Experiment gives CsF3Fe (6H hexagonal perovskite, P63/mmc) a saturation moment per atom of 0.262 μB (4.2 K). When CsF₃Fe [C2/c] is calculated with r2SCAN+U, the magnetic moment is 0.27 μB per atom.
When Zn2SnO4 (inverse cubic spinel, Fd-3m) is measured, the bulk modulus is 150 GPa (300 K, high-pressure synchrotron powder XRD). We ran r2SCAN+rVV10 on inverse spinel zinc orthostannate [P4₁22] and found that its bulk modulus is 169 GPa.
When Ga₄O₈Ti [C2/m] is calculated with DD-r2SCANH with spin-orbit coupling, the excess of the least direct gap over the band gap by DD-r2SCANH is 0.02 eV.
When the (101̄1) surface plane of F₄₈MoSe₇ [R3̄] is calculated with r2SCAN+rVV10, the surface energy is 0.11 J/m².
We ran r2SCAN+rVV10 on TiPdSb [F-43m] (no spin) and found that its volume is 19.7 Å³ per atom.
We ran DFT (r2SCAN) on δ-titanium dihydride (remark: the magnetic order is undecided) and found that its largest atomic moment is 0.14 μB, its magnetisation is 0.12 T, its size of the spin polarisation at Fermi level is 11 % and its lead of parallel spins over the best other order is 2.1 meV per magnetic atom.
We ran DFT (r2SCAN) on TlSe-type InGaTe2 [I4/mcm] (no spin) and found that its volume is 31.1 Å³ per atom.
When NbCoSn [F-43m] is calculated with hybrid DFT (HSE06), the calculated least direct gap is 1.68 eV and the calculated band gap with spin-orbit coupling is 1.41 eV.
We ran DFT (r2SCAN) on Rh₅Sc₂Si [Pbam] and found that its volume is 14.5 Å³ per atom.
When As₂CaSn₂ [R3̄m] is calculated with r2SCAN+rVV10, the density is 5.47 g/cm³, the energy above competing phases is -50 meV/atom, the cohesive energy is 3.68 eV/atom and the states at Fermi level is 0.06 per eV per atom.
When the (100) surface plane of Nb₃Nd₂Si₄ [P2₁/c] is calculated with DFT (r2SCAN), the work function is 3.92 eV.
When AgPt₂Se₃ [P3̄m1] is calculated with DFT (r2SCAN), the bulk modulus is 63 GPa.
We ran DFT (PBEsol) on BPd₅ [P2₁/c] and found that its magnetic moment is 0.00 μB per atom.
We ran DFT (r2SCAN) on PtSr₃ [P6₃22] and found that its formation energy is -0.57 eV per atom.
When CuLaNi₃Zn [P2/m] is calculated with DFT (r2SCAN), the energy of the cheapest swap of two unlike atoms is 0.00 eV.
We ran r2SCAN+U on CrInO₄ [Cmmm] and found that its bulk modulus is 202 GPa.